Calculated properties

DFT (LDA) gives a 2D form of BiSSbTe2 in R3m (3-layer slab) (remark: doubtful) a work function of 4.36 eV.
hybrid DFT (HSE06) gives the (100) surface of Sr2HfRuO6 in I4/m (11.4 Å film) a magnetic moment of 0.20 μB per atom.
DFT-PBEsol predicts that the (100) surface of In2GaP3 in Imm2 (4.0 Å film) has a surface energy of 0.59 J/m².
PBE+D3 gives an AgBr3Li2(010) slab in C2/m (thickness t = 18.0 Å) an electron affinity of 3.41 eV.
DFT-PBEsol gives a C5TaZr4(110) slab in I4/mmm (thickness t = 9.2 Å) a work function of 3.77 eV.
DFT (r2SCAN) gives AgCr2CuS8Ti2 in Imm2 a volume of 18.3 Å³ per atom.
DFT-PBEsol predicts that Ge2Bi2Te5 in Cm has a formation energy of -0.10 eV per atom. When Ge2Bi2Te5 (P-3m1) is measured, the formation enthalpy is -210 kJ/mol (powder, 298 K, EMF of concentration cells).
DFT (LDA) gives a 2D form of α-GeSe (3-layer slab) a calculated band gap of 0.84 eV. Experimentally, GeSe (Pnma) has a band gap of 1.26 eV (nanostructure, 4 layers, diffuse reflectance).
MACE-MPA-0 (machine-learned potential) predicts that Y2Ge2O7 in C2/m has a formation energy of -2.77 eV per atom.
PBEsol+D3 gives an AlAs3GaIn(100) slab in Imm2 (thickness t = 4.1 Å) an ionization energy of 5.20 eV.
PET-MAD-S 1.6+D3(BJ) (machine-learned potential) predicts that ordered NbBr2.5Cl1.5 in Cm has a formation energy of -1.38 eV per atom.
DFT (LDA) gives a neutral Cu vacancy (V_Cu) (3-fold site) in covellite CuS (36-atom supercell) a density of states within about 0.4 eV of the Fermi level of 0.386 states/eV per atom.
MACE-MPA-0 (machine-learned potential) gives Sn at the In position (Sn_In) in InSb (1 in every 16 substituted) a substitution energy of 0.53 eV.
MACE-MPA-0 (machine-learned potential) predicts that HgInAlO4 in Cm has a volume of 12.9 Å³ per atom.
PBE+D3(BJ) predicts that a Te-I(0001) slab (thickness t = 6.0 Å) (remark: doubtful: it includes the strain energy of another functional's geometry) has a surface energy of 0.46 J/m².
HSE06@PBE predicts that an OZn(10-10) slab (thickness t = 5.6 Å) has an electron affinity of 4.38 eV. As measured, it has an electron affinity of 4.6 eV ((10-10) face).
HSE03 predicts that a neutral F interstitial in MgMn4O6 in P-1 (33-atom cell) has a calculated widest gap near the Fermi level of 1.823 eV, a calculated gap between filled and empty levels of 1.823 eV, a net spin moment of the cell of 5 μB and a largest spin moment on one atom of 3.975 μB.
SevenNet-l3i5 (machine-learned potential) gives Ba at the Sr position (Ba_Sr) in O6Sr2TaTi in P4/mmm (1 in every 8 substituted) a substitution energy of 0.17 eV.
DFT-PBE gives a 2D form of HfPt2S6 an electron affinity of 4.64 eV.
DFT-PBEsol predicts that Ga substituting for Al (site 3 of 3) in ZrAl3 in C2/m (1 in 24) has a density of states within about 0.4 eV of the Fermi level of 0.259 states/eV per atom.
DFT (r2SCAN) gives an ordered AlP0.6As0.4(100) slab in Imm2 (thickness t = 4.0 Å) an ionization energy of 6.14 eV.
MACE-MPA-0 (machine-learned potential) gives a neutral Te vacancy (next to 3 Sc) in Sc2Ge2Te5 in P-3m1 (36-atom cell, from the pure elements) (remark: doubtful: it includes the strain energy of another functional's geometry) a formation energy of 2.18 eV.
optB86b-vdW gives ordered GaTe0.5Se0.5 in P-3m1 (remark: doubtful) an electron effective mass of 0.07 electron masses.
SevenNet-0 (machine-learned potential) predicts that a neutral O vacancy (V_O) (site 2 of 5) in Bi2O10Se3 in C2/c (30-atom simulation cell, with respect to the elemental phases) has a formation energy of 0.58 eV.